DFT results

cubic IrSn2 (Fm-3m, no. 225) by RPA@r2SCAN -> formation enthalpy -0.31 eV per atom
rhombohedral SrCoF6 (R-3m, no. 166), +2.25% [1-100] uniaxial strain by PET-OMat-S (machine-learned potential) -> mean atomic volume 12.9 Å3/atom
FrNa2TaO4 (I-42m) by MS1 -> average electron effective mass 0.49 m_e
orthorhombic CaMg2Se3 (Immm, no. 71) by GW (G₀W₀@r2SCAN) -> calculated bandgap energy 3.69 eV
rhombohedral NbO (R-3m, no. 166) by DFT-r2SCAN -> mean atomic volume 10.9 Å3/atom [experiment: NbO (Pm-3m): volume 12.44 Å³/atom (diffraction)]
cubic Au3VTe4 (P-43m, no. 215) by DFT-r2SCAN (remark: doubtful: two programs disagree under PBEsol) -> direction-averaged CLTE at 300 K 9.700 ppm/°C
orthorhombic AuAgCu (Imm2, no. 44) by DFT-HSE06 -> mean atomic volume 15.9 Å3/atom
orthorhombic ordered InAs0.4Sb0.6 (Imm2, no. 44) by PET-OMat-S (machine-learned potential) (remark: without LO-TO splitting) -> highest-frequency Γ mode without LO–TO splitting 198 cm⁻¹